- trigonal Ti2TaRu6Al3 (P-3m1), neutral vacancy on the Al sublattice (VAl) (site 2 of 2), 36-atom simulation cell: r²SCAN density of electronic states g(E) within roughly 0.4 eV on either side of the Fermi level 0.708 states/eV per atom
- monoclinic Y3Ga2SnGe (Cm): PET-OMat-S (machine-learned potential) E_form -0.72 eV per atom
- monoclinic ScIn2AlGaN5 (Cm): optB86b-vdW (remark: doubtful) directional harmonic mean hole mass ⟨1/mh*⟩⁻¹ 0.617 mₑ
- tetragonal NiB (I4_1/amd): HSE06 density of electronic states g(E) within roughly 0.2 eV on either side of the Fermi level 0.422 states/eV per atom
- tetragonal Pd12Au3Bi (P4/mmm): SCAN+rVV10 density of electronic states g(E) within roughly 0.4 eV on either side of the Fermi level 1.086 states/eV per atom
- orthorhombic Rh4Pd (Immm): HSE06 density of electronic states g(E) within roughly 0.2 eV on either side of the Fermi level 1.029 states/eV per atom
- monoclinic Sn2GeSi3N8 (C2/m), In dopant on a Si site (InSi) (6-fold site), 1 in every 6 substituted: PBEsol+D3 (remark: doubtful: it includes the strain energy of another functional's geometry) ΔE_sub 3.75 eV
- cubic Nb12BiSb3 (Fm-3): r²SCAN cell volume per atom 18.6 Å³/atom
- MnCoGe (P63/mmc), V substituting for Mn, 8.33% V: GGA-PBEsol (remark: doubtful) a-axis lattice constant 4.026 Å, unit cell dimension c 5.028 Å, average distance from the dopant site to its 14 nearest neighbors 2.624 Å, per-atom volume change ΔV/V0 0.412 %
- RbAg3Te2 (P-3m1): RS-DDH calculated largest energy gap near the Fermi level 2.764 eV, calculated energy gap between occupied and unoccupied states 2.764 eV
- γ′-Ni3Al (Pm-3m): HSE06 total magnetic moment per atom 0.30 Bohr magnetons per atom [experiment: net moment 0.0563 μB/atom (at a low temperature)]
- tetragonal La2AgAl7 (P4mm), Ga dopant on an Al site (GaAl) (site 4 of 5), 1 in every 28 substituted: r²SCAN ΔE_sub -0.16 eV
- hexagonal Co2Ni2InSb (P-6m2): HSE06 (remark: not the ground state) density of electronic states g(E) within roughly 0.2 eV on either side of the Fermi level 0.284 states/eV per atom, spin polarisation near the Fermi level -33.57 %, highest spin moment of any atom 1.818 μB
- Rb2PdF3Cl (Amm2), neutral Cl vacancy, 28-atom cell: OFR2 total magnetization of the cell 1 μB, highest spin moment of any atom 0.712 μB
- cubic Laves phase TiCo2, Hf dopant on a Co site (HfCo), 1 in every 16 substituted: HSE06 density of electronic states g(E) within roughly 0.4 eV on either side of the Fermi level 0.849 states/eV per atom
- Na3AlAs2 (Ibam): r2SCAN+D3(BJ)-ATM calculated largest energy gap near the Fermi level 1.627 eV, calculated energy gap between occupied and unoccupied states 1.627 eV